{"compound": "InCu2Ba", "space_group": "No. 166", "method": "PBEsol", "density of electronic states g(E) within roughly 0.2 eV on either side of the Fermi level [states/eV per atom]": 0.562, "mean carrier speed at the Fermi energy [10⁵ m/s]": 5.295, "isotropic shear modulus μ (Hill approximation) [GPa]": 20.16, "isotropic Young's modulus in the Voigt–Reuss–Hill (VRH) scheme [GPa]": 53.25, "c11 [GPa]": 110.9, "c12 [GPa]": 54.98}
{"compound": "Y2KF7", "space_group": "No. 65", "system": "same cell size and shape as KSc2F7", "method": "HSE06", "theoretical band-gap energy [eV]": 8.47}
{"compound": "Pb2CdAs2", "space_group": "No. 166", "method": "r2SCAN+rVV10", "theoretical density [g/cm^3]": 8.517, "average nearest-neighbor distance ⟨d_NN⟩ [angstrom]": 2.851, "lattice parameter a [angstrom]": 4.133, "c lattice constant [angstrom]": 26.75, "avg. NN distance at the Pb site (3 neighbors) [angstrom]": 2.843}
{"compound": "GaAlZnSe2STe", "space_group": "No. 1", "method": "PET-MAD-S 1.6 (machine-learned potential)", "minimum optical phonon frequency ω_min at the Γ point (imaginary modes negative) [cm^-1]": 77.99}
{"compound": "GaScAg2Se2Te2", "space_group": "No. 5", "method": "HSE06", "minimum optical phonon frequency ω_min at the Γ point (imaginary modes negative) [cm^-1]": 28.40}
{"compound": "LiAsF6", "space_group": "No. 225", "method": "HSE06", "E_f [eV atom⁻¹]": -2.51}
{"compound": "CaGeS2", "space_group": "No. 6", "method": "evGW0@PBEsol", "theoretical minimum direct band gap [eV]": 0.964}
{"compound": "CuBr3", "space_group": "No. 12", "method": "LDA", "remark": "doubtful: the cells may differ in a second way, such as a distortion that only some of them made, so their differences needn't come from the stated change; without LO-TO splitting", "highest phonon wavenumber at q = 0 (without LO–TO splitting) [cm^-1]": 230}
{"compound": "Al2CaS4", "space_group": "No. 166", "method": "evGW0@r2SCAN", "theoretical minimum direct band gap [eV]": 3.672, "experiment": "Al2CaS4 (Fddd): band gap = 4.83 eV (single crystal, 13 K, optical absorption)"}
{"compound": "Ga4In2As5Sb", "space_group": "P3m1", "method": "PET-MAD-S 1.6 (machine-learned potential)", "atomic volume [Å³/atom]": 25.7}
{"compound": "Ca2STe", "space_group": "No. 123", "method": "PBEsol", "remark": "without LO-TO splitting", "highest phonon wavenumber at q = 0 (without LO–TO splitting) [cm^-1]": 240}
{"compound": "GaY4N5", "space_group": "No. 71", "method": "PET-MAD-S 1.6 (machine-learned potential)", "E_f [eV atom⁻¹]": -1.56}
{"compound": "Al4Au4V3Nb", "space_group": "No. 12", "method": "PBEsol", "remark": "not the ground state", "density of electronic states g(E) within roughly 0.4 eV on either side of the Fermi level [states/eV per atom]": 0.883, "near-E_F spin polarization [%]": 21.48, "ω_max(Γ) of the simulation cell [cm^-1]": 339.7, "max. atomic spin moment m_s [μ_B]": 1.604, "mixing energy relative to NbAuAl and VAuAl in the P63/mmc structure [meV per atom]": -2.098}
{"compound": "perovskite YLaO3", "system": "under 6 GPa pressure", "method": "r2SCAN", "remark": "without LO-TO splitting", "highest phonon wavenumber at q = 0 (without LO–TO splitting) [cm^-1]": 639}
{"compound": "WCaO4", "space_group": "No. 13", "method": "HSE06", "atomic volume [Å³/atom]": 12.9, "experiment": "WCaO4 (I41/a): volume = 13.04 Å³/atom (298 K, diffraction)"}
{"compound": "AgKSe", "space_group": "No. 129", "system": "+1.8% shear, axes [001] and [110]", "method": "r2SCAN+D3(BJ)", "elastic strain energy [meV per atom]": 0.302, "shear component of the stress tensor [GPa]": 0.212}